Formula	Space group	Case	experiment	Functional	Remark	Calculated smallest direct gap [eV]
LaLuCu2O2Te2	No. 99	fixed LaLuCu2O2Se2 cell	-	GGA-PBEsol	-	0.958
Mg4ZnO5	R-3m	-1.6% biaxial strain in the (0001) plane	-	r2SCANh	-	5.291
ordered Ga0.75Al0.25P0.25Sb0.75	No. 8	-2% (010) biaxial strain	-	B1WC	-	0.761
SnSi7	I-42m	-1% biaxial strain in the (001) plane	-	HSE03	-	1.058
antimony(III) fluoride	No. 40	at a pressure of 1.5 GPa	-	DD-RSH-CAM	-	7.920
SrAg6F8	R-3	+1.5% uniaxial strain along [1-100]	-	RS-DDH	-	3.464
ordered Cd0.8Zn0.2S0.8Se0.2	No. 160	-	-	HISS	-	2.544
RbNaLiP	No. 160	-	-	HSE12s	-	0.619
ordered In0.25Al0.75Sb	No. 121	+2% (100) biaxial strain	-	HSE06	-	1.394
MgHg2Te3	No. 44	at a pressure of 4 GPa	-	DD-RSH-CAM	-	1.452
Li3BrICl	No. 9	-	-	r2SCANh	-	5.652
Li2BaGeSe2S2	No. 42	-	-	DSH	-	3.650
Cs3TaSe2Po2	No. 42	-	-	revM06	-	3.756
ordered In0.8Ga0.2N	No. 82	-	In0.8Ga0.2N (alloy, P63mc): band gap = 0.98 eV (film, 10 K, photoluminescence)	HSE06	-	0.880
Sc2InN3	No. 164	-3.6% biaxial strain in (0001), no Poisson relaxation	-	PBE0	-	3.833
barium zincate	No. 63	+2% biaxial strain in (010), no Poisson relaxation	-	DD-r2SCANH	-	4.732
Ba3Lu4O9	No. 155	-	Ba3Lu4O9 (R3): band gap = 5.64 eV (powder, diffuse reflectance)	LDA	-	3.006
rhombohedral lanthanum aluminum oxide	-	uniaxial strain ∥ [0001]: -0.8%	unstrained LaAlO3 (perovskite, R-3c): band gap = 5.6 eV	rSCAN	-	4.408
AuCu2VSe4	No. 111	-	-	HSE06	-	1.759
lithium zinc nitride	No. 216	uniaxial strain ∥ [111]: +0.5%	unstrained LiZnN (F-43m): band gap = 1.91 eV (at an unstated temperature)	SCAN	-	1.004
SrCaPCl	No. 156	-	-	LDA	-	1.850
zinc-blende beryllia	-	at a pressure of 8 GPa	BeO (P63mc) at ambient pressure: band gap = 10.6 eV	B3PW91	-	10.17
ordered Cd0.4Hg0.2Zn0.4S	No. 160	-	-	DD-r2SCANH	-	2.067
B4N2PAs	No. 156	sheared by +2.25% between the [11-20] and [0001] axes	-	HSE06	doubtful	0.595